crystal & symmetry & measured & theory & formation energy from the elements [eV atom⁻¹] \\
\hline
B2 PdCu & - & formation enthalpy = -25.3 kJ/mol & RPA@r²SCAN & -0.2 \\
RhNiCuSi & F-43m & - & PET-OMat-S (machine-learned potential) & -0.4 \\
Lu4PdPt3P4 & Fmm2 & - & SevenNet-0 (machine-learned potential) & -1.3 \\
Hg5SeTe4 & R3m & - & PET-OMat-S (machine-learned potential) & -0.2 \\